First-principles data

According to HSE06 hybrid DFT, β-ZrSi (space group Cmcm) (uniaxial strain ε = +1.5% along [100]) has a volume per atom of 18 Å³/atom. Experimentally, unstrained ZrSi (Cmcm) has a volume of 17.49 Å³/atom (diffraction). At the r2SCAN meta-GGA level, In3Ga2AsSb4 (space group R3m) (+1% biaxial strain in the (0001) plane) shows an a of 4.499 angstrom, a c of 54.38 angstrom, a crystal density of 5.465 g cm⁻³, a mean NN distance of 2.679 angstrom, a minimum first-shell coordination distance d_min of As of 2.465 angstrom and a longest As–X distance (X = first-shell neighbor) of 2.719 angstrom.